Computed values

| formula | symmetry | system | method | remark | result | observed |
|---|---|---|---|---|---|---|
| TiRuCN | Pmm2 | - | PBEsol | - | volume 9.6 Å³ per atom | - |
| Ti3Mo2 | R-3m | +1% biaxial strain in the (0001) plane | LDA (VWN) | - | density of states within about 0.2 eV of the Fermi level 1.299 states/eV per atom | - |
| Pb4SeS2Te | #12 | - | vdW-DF3-opt2 | - | energy of mixing from Pb4S3Te and Pb4Se3Te in the C2/m structure -1.844 meV/atom | - |
| KIrS2 | R3m | - | PBEsol+SOC | - | mean electron effective mass 0.43 electron masses | - |
| Mn2CoGa | #216 | +3.6% biaxial strain parallel to (001) | AM05 | - | net magnetic moment 1.74 μB per atom | unstrained Mn2CoGa (F-43m): saturation moment per atom = 0.505 μB (polycrystal, SQUID magnetometry at 5 K in 5 T) |
| SnGeSi6 | #6 | +2.25% shear deformation between [100] and [001] | CHGNet 0.3.0 (machine-learned potential) | - | lowest optical phonon at the zone centre (negative if imaginary) 56.95 cm⁻¹ | - |
| CaZn2SiGe | #63 | - | r2SCAN+SOC | doubtful: the cell and its end members may not have kept one structure | energy of mixing from CaZn2Si2 and CaZn2Ge2 in the I4/mmm structure 1.377 meV/atom | - |
| L12 Fe3Pt | - | - | AM05 | - | net magnetic moment 2.03 μB per atom | saturation moment per atom = 2.15 μB |